Simulation summary

Calculations on Nb2MoVO8 (Pm) (+1% uniaxial strain along [100]) with BLYP yield a calculated band gap of 0.00 eV.
With DFT-r2SCAN, we obtain for VNbN2 (P6_3/mmc, hexagonal) a calculated band gap of 0.00 eV.
Calculations on Sn3GeO4 (Cm, monoclinic) (at p = 3 GPa) with rVV10 yield a calculated band gap of 1.23 eV.
Calculations on Na2CaOF2 (P4/mmm, tetragonal) (+1% strain applied along the [001] axis) with rSCAN yield a calculated band gap of 2.53 eV.
Calculations on a sheet of GeSe (+2.4% uniaxial strain along the shortest lattice vector, other dimensions fixed) with HSE06@PBE yield a calculated band gap of 1.35 eV.
With HSE06@PBE, we obtain for α-LiAlO2 (+1.6% strain applied along the [1-100] axis) a calculated band gap of 7.76 eV.
With r2SCAN+rVV10, we obtain for Ag6AlAs (Pmm2, orthorhombic) a calculated band gap of 0.00 eV.
With revPBE, we obtain for Al4PAs2Sb (Pm, monoclinic) (biaxial ε∥ = -2.25%, (010) plane) a calculated band gap of 0.88 eV.
Calculations on BiTe (R-3m, rhombohedral) (+2.25% biaxial strain parallel to (0001), zero out-of-plane strain) with DFT-PBEsol yield a calculated band gap of 0.00 eV.
Calculations on Al2SeS (P-6m2, hexagonal) with GW (G0W0 from PBE) yield a calculated band gap of 2.13 eV.
Calculations on Ga3AlSb4 (P3m1, trigonal) with DFT (LDA) yield a calculated band gap of 0.16 eV.
With rSCAN, we obtain for zincblende BP (F-43m, cubic) (biaxial ε∥ = +2.4%, (110) plane) a calculated band gap of 1.23 eV. When unstrained BP (zinc blende, F-43m) is measured, the band gap is 2.0 eV.
Calculations on WZ InP (under +2.25% shear between [11-20] and [1-100]) with PBE+D3(BJ)+SOC yield a calculated band gap of 0.43 eV. Experimentally, InP (P63mc) has a band gap of 1.42 eV (nanostructure, 300 K, photoluminescence).
Calculations on BiRuO3 (R3c, rhombohedral) (-0.75% strain applied along the [0001] axis) with DFT-PBE yield a calculated band gap of 0.00 eV.
With DFT-r2SCAN, we obtain for HfZrO4 (P-4m2) a calculated band gap of 4.84 eV.
Calculations on AlBN2 (P-6m2, hexagonal) with HSE06@PBE yield a calculated band gap of 4.44 eV.
With PBEsol0, we obtain for CdI2-type SnSe2 a calculated band gap of 1.51 eV. As measured, SnSe2 (P-3m1) has a band gap of 1.0 eV (1T layered hexagonal (trigonal), optical absorption).
Calculations on PbSnTe2 (R-3m, rhombohedral) with DFT-PBEsol yield a calculated band gap of 0.24 eV.
Calculations on RhCuAl2 (P4/mmm, tetragonal) (biaxial ε∥ = +2%, (001) plane) with DFT-PBEsol yield a calculated band gap of 0.00 eV.
Calculations on LaBiAl2O6 (R32, rhombohedral) (+2% biaxial strain parallel to (0001), zero out-of-plane strain) with DFT-PBEsol yield a calculated band gap of 2.56 eV.
Calculations on Co2Pd (Immm) with PW91 yield a calculated band gap of 0.00 eV.
Calculations on lonsdaleite (C) (P6_3/mmc, hexagonal) (-4.5% biaxial strain parallel to (10-10), zero out-of-plane strain) with GW (G0W0 from LDA) yield a calculated band gap of 4.34 eV. Experimentally, unstrained C (diamond, Fd-3m) has a band gap of 5.4 eV (300 K).
With rev-vdW-DF2, we obtain for WMoS4 (P-3m1, trigonal) a calculated band gap of 0.86 eV. As measured, WMoS4 (alloy, P63/mmc) has a band gap of 1.4 eV (photoluminescence at ambient conditions).
Calculations on Al8Se5S3 (Pm, monoclinic) (biaxial ε∥ = +0.8%, (001) plane) with HSE06@PBE yield a calculated band gap of 1.83 eV.